HSE06@PBE gives LiBeAs (P4/nmm) ((100) in-plane biaxial strain of -3%) a calculated lowest direct band-gap energy E_dir of 1.637 eV.
HISS predicts that InGaP2 (R3m) (cell parameters taken from InGaAs2) has a calculated lowest direct band-gap energy E_dir of 1.411 eV. In the lab, unstrained Ga0.5In0.5P (alloy, F-43m) shows a band gap of 1.9 eV (298 K, direct, disordered, lattice-matched to GaAs, spectroscopic ellipsometry).
HISS predicts that Na2CdSnS4 (I-4) (sheared by +3.38% between the [110] and [001] axes) has a calculated lowest direct band-gap energy E_dir of 3.482 eV.
r2SCAN meta-GGA gives MgZnO2 (P-6m2) (at p = 2 GPa) a calculated lowest direct band-gap energy E_dir of 2.589 eV. As measured, MgZnO2 (alloy, P63mc) has a band gap of 4.5 eV (film).
DSH gives orthorhombic Cu2ZnSiS4 (at p = 2.5 GPa) a calculated lowest direct band-gap energy E_dir of 3.366 eV. When Cu2ZnSiS4 (wurtz-stannite, Pmn21) at ambient pressure is measured, the smallest direct gap is 3.39 eV (single crystal, E perpendicular to c, extrapolated to 0 K, piezoreflectance).
AM05 gives MgO (P3m1) (sheared by +1.2% between the [1-100] and [11-20] axes) a calculated lowest direct band-gap energy E_dir of 3.295 eV. Experiment gives unstrained MgO (Fm-3m) a band gap of 7.77 eV (reflectance).
GW (G₀W₀@HSE06) predicts that LaTeCl (P4/nmm) has a calculated lowest direct band-gap energy E_dir of 1.450 eV.
r2SCAN meta-GGA gives Cs2InGaH4 (Amm2) a calculated lowest direct band-gap energy E_dir of 1.172 eV.
PBE0@PBE predicts that K3TaO8 (I-42m) has a calculated lowest direct band-gap energy E_dir of 6.551 eV.
GW (G₀W₀@r2SCAN) gives Ba4BiAsO8 (Cmmm) (cell parameters taken from Ba4BiSbO8) a calculated lowest direct band-gap energy E_dir of 3.126 eV.
HSE06 hybrid DFT predicts that LiAlTe2 (P-3m1) has a calculated lowest direct band-gap energy E_dir of 1.909 eV.
HSE06 hybrid DFT predicts that MgZn4S3Se2 (R3m) has a calculated lowest direct band-gap energy E_dir of 2.616 eV.